First-principles data

compound	symmetry	case	method	remark	result	experiment
wurtzite ZnO	#186	-	r2SCAN	-	a-axis length 3.235 angstrom; c-axis length 5.211 angstrom	a = 3.24, c = 5.18 Å (298 K)
W₃Si₄(100)	#139	4.8 Å film	BLYP	-	WF 4.00 eV	-
fergusonite LaNbO4	C2/c	(110) surface, 14.6 Å film	r2SCAN	-	calculated energy band gap 4.28 eV	LaNbO4 (C2/c): optical gap = 4.35 eV (from a fit that allows for excitons, at an unstated temperature, by diffuse reflectance, on a powder)
Sc₄As₂PSe	#123	-	AM05	-	D(E) averaged from about 0.4 eV below to about 0.4 eV above EF 0.259 states/eV per atom	-
GaPdF₆(010)	#2	7.5 Å film	r2SCAN	-	WF 9.21 eV	-
Mg3Ga	R-3m	-	PET-OMAD-S (machine-learned potential)	-	E_f -0.08 eV atom⁻¹	-
SnTaHfSe₆	#8	-	r²SCAN+D3(BJ)	-	calculated energy band gap 0.00 eV	-
Al₃Pt₂	#164	-	rev-vdW-DF2	-	D(E) averaged from about 0.4 eV below to about 0.4 eV above EF 0.193 states/eV per atom	-
W2MoSe2Te4	P3m1	neutral Te-on-Se antisite (site 1 of 2), 36-atom cell	LDA	-	calculated widest DOS gap near the Fermi level EF 0.590 eV; calculated gap between the highest occupied and lowest unoccupied levels 0.590 eV	-
Ga₂Os(001)	#70	4.3 Å film	r2SCAN	doubtful	WF 4.66 eV	-
PdRuV₆	#200	neutral antisite Ru on the vanadium sublattice, 32-atom cell, from the pure elements	MACE-MPA-0 (machine-learned potential)	-	formation energy E_f 0.04 eV	-
Ti₃AsSe₃(11-20)	#176	9.8 Å film	rMS-RPBEl	-	D(E) averaged from about 0.2 eV below to about 0.2 eV above EF 0.538 states/eV per atom	-
RhIr₂(0001)	#164	13.2 Å film	TM	doubtful: it includes the strain energy of another functional's geometry	surface energy per unit area 2.90 J m-2	-
Heusler Co2MnGa	Fm-3m	-	r2SCAN	-	D(E) averaged from about 0.4 eV below to about 0.4 eV above EF 0.767 states/eV per atom; spin polarisation in the vicinity of the Fermi level 12.00 %; maximum site-projected spin moment 3.002 μB	ordered moment = 3 μB (L21, for Mn)
RuLaGe₃(100)	#107	8.8 Å film	r2SCAN	-	nearest-neighbor distance averaged over all atoms 2.567 angstrom; distance between the top and bottom atomic planes of the slab 6.792 angstrom; shortest interatomic distance 2.383 angstrom	-
Al₄Co₂Fe	#139	neutral antisite Co on the Al sublattice, 28-atom cell	TM	-	D(E) averaged from about 0.4 eV below to about 0.4 eV above EF 0.510 states/eV per atom; spin polarisation in the vicinity of the Fermi level -11.21 %; net magnetic moment of the simulation cell (spin only) 2.64 μB; maximum site-projected spin moment 1.753 μB	-